First-principles data

1. ordered GaTe$_{0.5}$Se$_{0.5}$ (No. 164), at 8 GPa: HSE12s calculated bandgap energy 0.7 eV [expt.: GaTe0.5Se0.5 (alloy, monoclinic, C2/m): band gap = 1.8 eV (nanostructure, photoluminescence)]
2. ordered Hf$_{0.5}$Ti$_{0.5}$Zn$_{2}$Al$_{3}$ (No. 121): HSE06 N(E) within ~0.4 eV of E$_{F}$ 0.345 states/eV per atom